First-principles data

compound	space group	system	measured	method	volume [Å³ per atom]
B2 NiAl	Pm-3m	at 8 GPa	NiAl (Pm-3m) at ambient pressure: volume = 11.96 Å³/atom (diffraction)	PBEsol	11